DFT results

formula	symmetry	case	functional	result	observed
wurtzite-derived Mg2PN3	-	(100)-plane biaxial strain: +1.2%	PBEsol	average volume per atom 11 Å³ per atom	unstrained Mg2PN3 (Cmc21): volume 10.87 Å³/atom (diffraction)
Sr5CaO6	C2/m	-	rigid-ion Morse (force field)	Hill shear modulus 44.45 GPa; isotropic Young's modulus in the Voigt–Reuss–Hill (VRH) scheme 112.8 GPa; ν (Hill average) 0.268; aggregate compressional wave velocity VP 5.386 km s⁻¹; transverse sound velocity vt of the polycrystalline aggregate 3.031 km s⁻¹; Debye temperature derived from elastic moduli 395.0 K	-
Zr5S4	I4/m	(001)-plane biaxial strain: +1.5%	PBEsol	average volume per atom 20 Å³ per atom	-
Mn3Co4Sn2	P-3m1	-	PBEsol	electronic density of states near the Fermi level (within about 0.2 eV) 0.473 states/eV per atom; spin polarization around the Fermi energy 42.16 %; largest single-site spin moment (m_max) 3.131 Bohr magnetons	-
chalcopyrite zinc silicon diarsenide	-	-	TASK	calculated bandgap energy 2.0 eV	band gap 1.7 eV (chalcopyrite, 298 K)
Cd2HgBeTe4	Cm	-	r2SCAN	harmonic mean of the directional hole effective masses 0.205 m_e	-
ditungsten trinitride	P63/mmc	ε_[0001] = +2.4%, uniaxial	r2SCAN+D3(BJ)	electronic density of states near the Fermi level (within about 0.2 eV) 0.355 states/eV per atom; ΔE vs. the undeformed cell 1.702 meV atom⁻¹; σ (uniaxial, tension positive) 1.829 GPa	-
BeSe	P63/mmc	at 4 GPa	HSE06	average volume per atom 14 Å³ per atom	-
BaIrRh2In4	R-3m	(11-20)-plane biaxial strain: +3%	PET-OMAD-S (machine-learned potential)	ΔE vs. the undeformed cell 13.29 meV atom⁻¹; average in-plane stress (tensile positive) 2.999 GPa	-
CaLaGaGe	Amm2	fixed CaLaGaSi cell	HSE06	calculated bandgap energy 0.0 eV	-
Zn7S3Se4	Imm2	under biaxial strain of +1% in the (001) plane, other dimensions fixed	HSE06	calculated lowest direct band-gap energy E_dir 2.513 eV	-
Ti2Cu3	I4/mmm	under biaxial strain of +1% in the (001) plane, other dimensions fixed	SevenNet-l3i5 (machine-learned potential)	ΔE vs. the undeformed cell 2.311 meV atom⁻¹; average in-plane stress (tensile positive) 2.589 GPa	-
barium hexafluoroiridate(IV)	R-3m	-	AM05	electronic density of states near the Fermi level (within about 0.2 eV) 0.943 states/eV per atom; spin polarization around the Fermi energy -96.41 %; largest single-site spin moment (m_max) 0.679 Bohr magnetons	-
TaTi3C4	Pm-3m	fixed Hf3TaC4 cell	r2SCAN	electronic density of states near the Fermi level (within about 0.2 eV) 0.226 states/eV per atom; Hill shear modulus 135.0 GPa; isotropic Young's modulus in the Voigt–Reuss–Hill (VRH) scheme 312.0 GPa; elastic stiffness coefficient c11 276.2 GPa; elastic stiffness coefficient c12 88.20 GPa; elastic stiffness coefficient c44 172.1 GPa	-
Ba5Se4Te	I4/m	-	sX-LDA	calculated lowest direct band-gap energy E_dir 2.338 eV	-
Cs2Cd2SbBi	P4mm	-	PBEsol	formation energy per atom -0.4 eV/atom	-